Simulation summary

crystal	symmetry	system	measured	functional	remark	result
AlGa2P2As	I-4m2, no. 119	-	-	PBEsol	doubtful	electron band mass 0.35 mₑ
rock-salt strontium selenide	-	-	volume 30.23 Å³/atom (diffraction)	PBE	-	atomic volume 31 A^3/atom
Ga	Cmce	at 20 GPa	Ga (Cmce): a = 4.521, b = 7.662, c = 4.527 Å (293 K, on the paper's own axes)	PBEsol	doubtful	cell length b 7.179 Å
antifluorite sodium sulphide	-	+2% biaxial (001) strain at constant perpendicular cell length	-	AM05	-	calculated lowest direct bandgap 2.436 eV
B2AsSb	P-4m2	-	-	PBEsol	-	Debye temperature from elastic constants 551.5 K
AgLi	I41/amd, no. 141	-	AgLi (Pm-3m): volume 15.90 Å³/atom (diffraction)	PBEsol	-	atomic volume 16 A^3/atom
PbAl2C2	P-3m1	-	-	revPBE	-	electronic density of states near the Fermi level (within about 0.2 eV) 0.234 states/eV per atom
ScGaAl2N4	P-42m	-	-	MACE-MPA-0 (machine-learned potential)	-	bulk elastic modulus 174 GPa
L12 lanthanum tristannide	Pm-3m, no. 221	-	volume 27.17 Å³/atom (diffraction)	revPBE	-	atomic volume 29 A^3/atom
AlGaN2	P-4m2, no. 115	-	-	PBEsol	-	electron band mass 0.23 mₑ
stannite copper zinc germanium sulfide	-	-	-	PBEsol	-	Hill-averaged shear modulus GH 35.85 GPa; Hill Young's modulus EH 94.40 GPa; C11 115.0 GPa; C12 71.37 GPa; C13 71.04 GPa
rock-salt hafnium nitride	Fm-3m, no. 225	under uniaxial strain of +2% in the [001] direction	-	SevenNet-l3i5 (machine-learned potential)	-	ΔE vs. the undeformed cell 5.737 meV/atom; uniaxial stress (tension positive) 7.672 GPa